Simulation summary

[HISS+SOC] Au2InSb [P1]: computed bandgap energy = 0.00 eV
[hybrid DFT (HSE06)] Al2Cu2SeS3 [C2], +1% strain applied along the [010] axis: computed bandgap energy = 2.84 eV
[PBEsol+DMFT] VNb3Ta2N6 [P-6m2]: computed bandgap energy = 0.00 eV
[hybrid DFT (HSE06)] Ge2Sn5Si [Cmm2], +1.5% (001) biaxial strain: computed bandgap energy = 0.00 eV
[hybrid DFT (HSE06)] InZn5Rh4La2 [Cmmm]: computed bandgap energy = 0.00 eV
[HISS] CuCo [Pm-3m]: computed bandgap energy = 0.00 eV
[hybrid DFT (HSE06)] VTa5CN5 [P3m1]: computed bandgap energy = 0.00 eV
[TASK] zinc-blende GaN [F-43m], +3.6% shear strain between [110] and [001]: computed bandgap energy = 2.71 eV [experimental value: unstrained GaN (cubic, F-43m): band gap 3.3 eV]
[hybrid DFT (HSE06)] Bi2ZrCa [R-3m], -2.4% strain applied along the [1-100] axis: computed bandgap energy = 0.00 eV
[TM] LiO [P4_2/mnm], under 20 GPa pressure: computed bandgap energy = 3.11 eV [experimental value: LiO (P63/mmc) at ambient pressure: optical gap 3.0 eV (powder, 295 K, UV/Vis diffuse reflectance)]
[hybrid DFT (HSE06)] PbLi2GeSeS3 [Cm]: computed bandgap energy = 2.75 eV
[CAM-B3LYP] SnGaKS4 [I-4]: computed bandgap energy = 6.22 eV [experimental value: SnGaKS4 (cubic, Pa-3): band gap 2.1 eV]
[mBEEF] IrTiTa2 [Fm-3m]: computed bandgap energy = 0.00 eV
[revPBE0] PdSrH6 [R-3m], -2.25% strain applied along the [0001] axis: computed bandgap energy = 3.48 eV
[HSEsol] InAu2Ba2 [Immm]: computed bandgap energy = 0.00 eV
[r²SCAN0] chalcopyrite ZnSiN2, +3% biaxial (110) strain at constant perpendicular cell length: computed bandgap energy = 5.30 eV
[evGW0@r²SCAN] TiZrGeS6 [P3m1]: computed bandgap energy = 1.07 eV
[DFT (r2SCAN)] MgTe [R3m], +1% (0001) biaxial strain: computed bandgap energy = 3.01 eV [experimental value: unstrained MgTe (phase not stated): band gap 3.5 eV (approximate value)]
[DFT (LDA)] ZnNa2Cl4 [Cmmm]: computed bandgap energy = 3.91 eV
[PBEsol+DMFT] B19 TiPt [Pmma]: computed bandgap energy = 0.00 eV
[r²SCAN+rVV10] Sn3Rh4Nb4Sb [P-43m]: computed bandgap energy = 0.00 eV
[DD-r²SCANH+SOC] SrGeF6 [Fm-3m], +2.4% biaxial (111) strain at constant perpendicular cell length: computed bandgap energy = 13.29 eV
[HISS] LaCu2B2C [I4/mmm], on the lattice of LaIr2B2C: computed bandgap energy = 0.00 eV
[hybrid DFT (HSE06)] Li7TaO6 [R3], +2.4% biaxial strain in the (0001) plane, other dimensions held: computed bandgap energy = 5.58 eV
[hybrid DFT (HSE06)] Pt2ZrS2Te4 [P3m1], +2.25% (0001) biaxial strain: computed bandgap energy = 0.00 eV
[hybrid DFT (HSE06)] Mo5FeGe2 [P-4m2]: computed bandgap energy = 0.00 eV
[HISS] SnTaBa2O6 [P4/mmm]: computed bandgap energy = 0.00 eV
[r²SCAN-L] GaInN2 [P3m1], -1% strain applied along the [0001] axis: computed bandgap energy = 0.44 eV [experimental value: In0.5Ga0.5N (alloy, wurtzite, P63mc): band gap 1.75 eV (film, 295 K, optical absorption)]
[r²SCANh] Sr3BeN2O [P4/mmm]: computed bandgap energy = 2.11 eV
[hybrid DFT (HSE06)] kesterite SnZnCu2Se4, +2% (001) biaxial strain: computed bandgap energy = 0.68 eV [experimental value: unstrained SnZnCu2Se4 (kesterite, I-4): band gap 1.0 eV (approximate value)]
[DFT-PBEsol] VMo2SiC4 [P3m1]: computed bandgap energy = 0.00 eV
[DD-RSH-CAM] scheelite-type MoCaO4, +3% (110) biaxial strain: computed bandgap energy = 6.48 eV [experimental value: unstrained MoCaO4 (I41/a): band gap 4.76 eV (single crystal, optical absorption edge)]